First-principles data

* Ni₃Au₅ (Cmmm, No. 65): r2SCAN E_f 0.13 eV/atom
* Rb2CaPbSb2 (Ibam): r²SCAN+rVV10 Sb quadrupolar coupling magnitude 231 MHz, highest ν_NQR(Sb) 61.5 MHz
* Nb14MoPd (P4/mmm): r2SCAN ε_2^inter(0.5 eV) 74, ε_2^inter(0.75 eV) 57, ε_2^inter(1 eV) 47, ε_2^inter(1.25 eV) 43, ε_2^inter(1.5 eV) 36, ε_2^inter(2 eV) 27
* Cs₃La₂AcS₆ (C2/m, No. 12): r²SCAN+rVV10 shifted to the HSE06 gap index of refraction at 589 nm for light polarized perpendicular to the ab-plane 2.15, refractive index along the b axis at 589 nm 2.24, n (E ∥ a, λ = 589 nm) 2.24
* C3H14FInN2O6P2 (P-1): r²SCAN + spin-orbit coupling hole-band spin splitting 0.00 meV, VB spin-splitting coefficient α 0.00 eV Å, conduction band spin-splitting energy 0.00 meV, spin-splitting parameter α of the conduction band 0.00 eV Å
* Rb₂Cd₃Br₈ (C2/m, No. 12): r²SCAN+rVV10 principal EFG component V_zz at the Rb site -3.93 ×10²¹ V/m², η of the EFG at Rb 0.24, Rb quadrupolar coupling magnitude 12.7 MHz, highest ν_NQR(Rb) 6.40 MHz
* Pt₂MnAl (I4/mmm, No. 139): r2SCAN minimum Pt–Al interatomic distance 2.68 Å, minimum Pt–Mn interatomic distance 2.68 Å
* BaHg₂F₆ (P3̄1m, No. 162): r2SCAN energy above the convex hull 75 meV per atom, E_coh 3.31 eV/atom, ρ_calc 6.26 g/cc, energy of formation including the spin-orbit interaction -2.385 eV/atom
* Gd₃N₂S (P3̄m1, No. 164): r2SCAN average Bader volume per Gd atom 16.0 Å3, average Bader volume per N atom 16.0 Å3, average Bader volume per S atom 24.2 Å3
* Nd₂US₅ (Pnma, No. 62): r2SCAN m_e* 0.83 mₑ
* C7H4N2O2Se (P21): r²SCAN+rVV10 bulk modulus K 15 GPa
* TiCoPtCu (Pmmm, No. 47): r2SCAN L* 85, a* coordinate in CIELAB color space 0.00, color parameter b* 2, CIELAB chroma 2
* AgTeSe (R3m, No. 160): r²SCAN+rVV10 average Bader volume per Ag atom 19.5 Å3, average Bader volume per Te atom 33.4 Å3, average Bader volume per Se atom 29.0 Å3
* La₂Pd₄ZnGa₃ (P4̄m2, No. 115): r2SCAN Zn 3d PDOS per atom integrated over occupied states 10, normalized first moment of the occupied Zn 3d projected density of states about E_F -7.41 eV, Ga 4s PDOS per atom integrated over occupied states 1.2, normalized first moment of the occupied Ga 4s projected density of states about E_F -6.62 eV, Ga 4p PDOS per atom integrated over occupied states 2.2, normalized first moment of the occupied Ga 4p projected density of states about E_F -2.61 eV
* anatase-type ZrO2 (I41/amd): r2SCAN volume 14.4 Å3/atom; vs measured: ZrO2 (P21/c): volume = 11.74 Å³/atom (diffraction)
* Pd₅AlTe (P4/mmm, No. 123): r2SCAN calculated energy gap including spin-orbit interaction 0.00 eV
* Zr₂Pt₉Cu (P4/mmm, No. 123): r2SCAN Cu quadrupolar coupling magnitude 6.25 MHz, highest ν_NQR(Cu) 3.12 MHz
* SrZn₂Al (Pnma, No. 62): r2SCAN hyperbolic bandwidth 0.00 eV, average interband ε₂ between 800 and 2500 nm 29
* CaCeBr₆ (C2/m, No. 12): r²SCAN+rVV10 E_f -1.93 eV/atom
* FeInVF₆ (C2, No. 5): r²SCAN+U dE_g/dP -31.6 meV/GPa, calculated slope of E_g versus the natural logarithm of volume 0.99 eV, calculated logarithmic volume derivative of the minimum direct bandgap 1.09 eV, d ln μ/d ln V of the magnetic moment μ 0.00, incompressibility K 31.5 GPa
* L21 Co₂MnGe: r2SCAN Bader partial charge averaged over Co sites -0.26 e, Bader partial charge averaged over Mn sites 0.60 e, Bader partial charge averaged over Ge sites -0.08 e
* C₁₄H₁₃N₃O₃S (P2₁, No. 4): r²SCAN + spin-orbit coupling hole-band spin splitting 1 meV, conduction band spin-splitting energy 0.00 meV
* AgCu₂Cl₆ (P1̄, No. 2): r²SCAN+rVV10 ratio of bulk to shear moduli (K/G) 1.79, longitudinal wave velocity 3.33 km s⁻¹, shear-wave speed c_s 1.88 km s⁻¹, average sound velocity 2.09 km s⁻¹, Debye temperature 223 K, minimum lattice thermal conductivity κ_min 0.50 W/(m K)
* BaMgAl₃ (I4̄m2, No. 119): r2SCAN Mg quadrupolar coupling magnitude 5.95 MHz, highest ν_NQR(Mg) 1.78 MHz